Computed values

- monoclinic TiMo3Se5Te3 (Cm), (100) biaxial strain, ε = +0.75%: r2SCAN+D3(BJ) average volume per atom 22.9 Å³/atom
- hexagonal Ba2SrI6 (P-62m), +0.8% strain applied along the [11-20] axis: vdW-DF-cx average volume per atom 39.2 Å³/atom
- hexagonal EuZnBi (P6_3/mmc): DFT-r2SCAN average volume per atom 27.2 Å³/atom
- D022 VPt3 (I4/mmm), (100) biaxial strain, ε = +1.5%: MACE-MPA-0 (machine-learned potential) average volume per atom 15.1 Å³/atom; vs experiment: unstrained VPt3 (I4/mmm): volume = 14.36 Å³/atom (diffraction)
- L12 TiPd3: MEAM (force field) average volume per atom 14.9 Å³/atom; vs experiment: volume = 13.94 Å³/atom (diffraction)
- orthorhombic Pt2Al (Pmma), (100) biaxial strain, ε = -2%: DFT-r2SCAN average volume per atom 14.3 Å³/atom
- tetragonal Ta6CuAu (P4/mmm): PET-OMAD-S (machine-learned potential) average volume per atom 16.8 Å³/atom
- cubic Ni4AgSe8 (F-43m): DFT-HSE06 (remark: doubtful: the cells may be in different spin or electronic states, so their differences needn't come from the stated change) average volume per atom 20.2 Å³/atom
- CO2 (P42/mnm), at 1.5 GPa: r2SCAN+D3(BJ) average volume per atom 12.5 Å³/atom; vs experiment: CO2 (Pa-3) at ambient pressure: volume = 14.82 Å³/atom (150 K, diffraction)
- orthorhombic Mn4Pt2LiCu (C222): DFT-PBEsol average volume per atom 12.9 Å³/atom
- rhombohedral ordered ZnSe0.5Te0.5 (R3m), R3m atomic arrangement with 12% mixed pairs: DFT-HSE06 average volume per atom 26.0 Å³/atom
- BaAg2GeSi (I4mm): DFT-PBEsol average volume per atom 21.5 Å³/atom
- hexagonal TiC (P6_3/mmc), at 4 GPa: GFN1-xTB (tight binding) average volume per atom 10.3 Å³/atom; vs experiment: TiC (Fm-3m) at ambient pressure: volume = 10.13 Å³/atom (diffraction)
- monoclinic ordered Sn0.5Ge0.5Pb2 (Cm), -1% strain applied along the [010] axis: DFT-PBEsol average volume per atom 36.6 Å³/atom
- monoclinic In3Ga3Al4P6As4 (Cm): PET-OMat-S (machine-learned potential) average volume per atom 23.5 Å³/atom
- trigonal AuPd2CoSn2 (P3m1): DFT-PBEsol average volume per atom 16.1 Å³/atom
- tetragonal PtMn (P4/mmm): MS2 average volume per atom 14.2 Å³/atom; vs experiment: volume = 14.66 Å³/atom (diffraction)
- monoclinic Cd3Sn2Se2Te3 (C2/m), (001) biaxial strain, ε = -1.5%: DFT-r2SCAN average volume per atom 27.5 Å³/atom
- trigonal Tl2CrF6 (P-3m1): DFT (LDA) average volume per atom 13.8 Å³/atom
- hexagonal Ti4Ni3 (P6/mmm): MACE-MPA-0 (machine-learned potential) average volume per atom 13.8 Å³/atom
- orthorhombic Ba4Ni (Fdd2): PET-OMat-S (machine-learned potential) average volume per atom 51.4 Å³/atom
- tetragonal PbSiN2 (I-42d): DFT-r2SCAN average volume per atom 13.6 Å³/atom
- Cr2Ir2C (R-3m): DFT-r2SCAN average volume per atom 11.4 Å³/atom
- ScGe3BiTe6 (R3m): r2SCAN+rVV10 average volume per atom 29.7 Å³/atom
- tetragonal Nb5Mo3 (P4/mmm), -2.4% strain applied along the [001] axis: DFT-r2SCAN average volume per atom 16.8 Å³/atom
- LuGaO3 (C2/m): DFT-r2SCAN average volume per atom 12.1 Å³/atom
- Sc4Co2NiZn (R-3m): DFT-HSE06 average volume per atom 16.0 Å³/atom
- Ag2PbSiSe2Te2 (C2): DFT-r2SCAN average volume per atom 28.4 Å³/atom
- monoclinic ZnInSnN3 (Cc): DFT-PBEsol average volume per atom 14.1 Å³/atom
- rhombohedral Pb3HgTe4 (R-3m): DFT-r2SCAN average volume per atom 33.1 Å³/atom
- tetragonal Mn5Te4 (I4/m), (001)-layered antiferromagnetic order: DFT-r2SCAN average volume per atom 24.0 Å³/atom
- monoclinic Y3Al3In2N8 (P2/m): DFT-PBEsol average volume per atom 12.1 Å³/atom